BeZnS2 (space group P3m1, trigonal), +1% [0001] uniaxial strain | PBE0@PBE | calculated lowest direct band-gap energy E_dir: 5.121 eV
NaTiS2 (sodium titanium disulfide) (space group R-3m, rhombohedral) | PBE | cell volume per atom: 18.2 Å³ per atom; vs expt.: volume = 17.87 Å³/atom (diffraction)
ordered Ta0.25Nb0.75P (space group C2, monoclinic) | PBE | bulk modulus: 194 GPa
LiBGeS4 (space group I-4) | PBEsol | bulk modulus: 44 GPa
tetragonal BaO2 (space group I4/mmm), -1.2% biaxial strain in the (001) plane | PBE | elastic strain energy: 2.857 meV per atom | mean in-plane normal stress in the tension-positive convention: -2.115 GPa
rhombohedral LaAlO3 (space group R-3c), at 12 GPa | PBEsol | elastic constant C13: 137.7 GPa | elastic constant C33: 491.5 GPa; vs expt.: LaAlO3 (R-3c) at ambient pressure: C13 = 93 GPa (Brillouin scattering and ultrasound), C33 = 411 GPa (Brillouin scattering and ultrasound)
RbCl (rubidium chloride) (space group R-3m, rhombohedral) | PET-OMAD-S (machine-learned potential) | bulk modulus: 20 GPa; vs expt.: RbCl (Fm-3m): bulk modulus = 15.6 GPa (ultrasonic)
MgGeO2 (space group R-3m, rhombohedral) | TASK | conduction-band effective mass: 0.53 m_0
CsCl-type potassium bromide | PBE0 | calculated lowest direct band-gap energy E_dir: 6.239 eV; vs expt.: KBr (NaCl structure, Fm-3m): band gap = 7.5 eV (approximate value)
D022 TiAl3 (space group I4/mmm), +1.5% biaxial strain in the (001) plane, other dimensions held | SevenNet-l3i5 (machine-learned potential) (remark: without LO-TO splitting) | ω_max(Γ): 301 cm-1
zinc-blende CdTe (space group F-43m) | BLYP | cell volume per atom: 37.7 Å³ per atom; vs expt.: volume = 34.01 Å³/atom (diffraction)
3C-carborundum | HSE06@PBE | calculated bandgap energy: 2.26 eV; vs expt.: band gap = 2.2 eV (3C, 298 K)
wurtzite InP (space group P63mc) | PBEsol | mass per unit volume: 4.770 g/cm^3 | mean distance to the closest neighbouring atom: 2.543 angstrom | lattice parameter a: 4.149 angstrom | lattice parameter c: 6.810 angstrom | mean bond length between the P site and its 4 nearest neighbours: 2.545 angstrom; vs expt.: InP (F-43m): density = 4.787 g/cm³ (300 K); InP (P63mc): a = 4.142, c = 6.801 Å (nanostructure, X-ray diffraction)
ordered Hf0.5Ti0.5N (space group P-6m2, hexagonal) | LDA | calculated bandgap energy: 0.00 eV
Hf2VTiN4 (space group I4/mmm) | PET-OMat-S (machine-learned potential) (remark: not the ground state) | bulk modulus: 241 GPa
Nb2TiC3 (space group Immm) | PBEsol (remark: without LO-TO splitting) | ω_max(Γ): 650 cm-1
RbLi3I4 (space group Pm-3m) | LDA (remark: doubtful: it includes the strain energy of another functional's geometry) | mixing energy relative to RbI and LiI in the Fm-3m structure: 163.0 meV per atom
NaCl-type strontium monotelluride, under biaxial strain of +1.2% in the (110) plane | GLLB-SC | harmonic mean of the directional hole effective masses: 0.419 m_0
Cu3Au-type PdCu3, under biaxial strain of -0.8% in the (001) plane | WC (remark: doubtful) | average Fermi velocity: 6.968 10⁵ m/s
YGaN2 (space group P-4m2, tetragonal) | PBEsol on HSE06 bands+SOC | c-axis electron mobility at 300 K: 530.9 cm²/(V s) | hole mobility μh at 300 K (averaged over directions): 39.02 cm²/(V s) | in-plane (ab) hole mobility at 300 K: 29.09 cm²/(V s) | c-axis hole mobility at 300 K: 58.87 cm²/(V s) | mean μp within the strained plane at T = 300 K: 43.98 cm²/(V s) | hole drift mobility perpendicular to the plane of strain (T = 300 K): 29.09 cm²/(V s)
Ti2CN (space group R-3m, rhombohedral) | PBEsol | lattice parameter a: 3.002 angstrom | lattice parameter c: 14.74 angstrom | mass per unit volume: 5.272 g/cm^3 | mean distance to the closest neighbouring atom: 2.122 angstrom
TiVGe2 (space group P4/mmm, tetragonal) | PBEsol (remark: without LO-TO splitting) | ω_max(Γ): 328 cm-1
L12 PtCu3, +2.4% [001] uniaxial strain | r²SCAN | DOS within ~0.2 eV of EF: 0.403 states/eV per atom | average Fermi velocity: 5.625 10⁵ m/s | ħω_p (directional average): 6.769 eV | in-plane Drude plasma frequency: 6.830 eV | c-axis unscreened plasma energy: 6.645 eV | direction-averaged ρλ: 8.861 10⁻¹⁶ Ω m²
β-elemental tin (space group I41/amd, tetragonal), +2.4% (001) biaxial strain, out-of-plane dimension fixed | GFN1-xTB (tight binding) (remark: without LO-TO splitting) | ω_max(Γ): 187 cm-1; vs expt.: Sn (β-Sn, I41/amd): highest zone-centre phonon = 126.6 cm⁻¹ (Γ5 mode, zero-pressure value of fit to pressure data, Raman spectroscopy)
B2AlP2Sb (space group P3m1, trigonal) | PBEsol | bulk modulus: 107 GPa
TiSiC2 (space group R3m) | WC (remark: doubtful) | conduction-band effective mass: 0.77 m_0
galena (PbS) (space group Fm-3m) | PBE | Hill-averaged shear modulus GH: 29.71 GPa | polycrystalline Young's modulus (Hill): 75.02 GPa | elastic constant C11: 122.8 GPa | elastic constant C12: 17.50 GPa | elastic constant C44: 19.86 GPa | ν_VRH: 0.262; vs expt.: shear modulus = 31.9 GPa (galena, single crystal, 298 K), Young's modulus = 84 GPa (cubic, polycrystal, 293 K), C11 = 127 GPa (rock salt, 300 K), C12 = 29.8 GPa (galena, single crystal, 298 K), C44 = 24.8 GPa (cubic), Poisson's ratio = 0.27 (cubic, polycrystal, 293 K)
alpha′-Ag3In (space group Pm-3m, cubic), under 2.5 GPa | PET-OMAD-S (machine-learned potential) (remark: without LO-TO splitting) | ω_max(Γ): 167 cm-1
hexagonal gallium mononitride | PBEsol | elastic constant C33: 384.0 GPa | elastic constant C44: 91.04 GPa | ν_VRH: 0.263 | empirically estimated Vickers hardness: 16.14 GPa | speed of sound (longitudinal, polycrystalline): 7.376 km/s | vt (polycrystal): 4.181 km/s; vs expt.: C33 = 398 GPa (single crystal, 300 K), C44 = 105 GPa (wurtzite, single crystal, bulk), Poisson's ratio = 0.255 (isotropic average of measured elastic constants), Knoop hardness = 10.8 GPa (wurtzite, 300 K), longitudinal speed of sound = 8 km/s (wurtzite), transverse speed of sound = 4.44 km/s (from the single-crystal elastic constants)
RuPtAgTa (space group F-43m, cubic) | r²SCAN | cell volume per atom: 15.7 Å³ per atom
GaAl2P2Sb (space group Cm, monoclinic) | GW (G0W0 from PBE) | calculated bandgap energy: 1.45 eV
rocksalt lanthanum monosulphide, under 1 GPa | r²SCAN | EPC constant λ: 0.410 | electron mean free path λ (300 K): 6.819 nm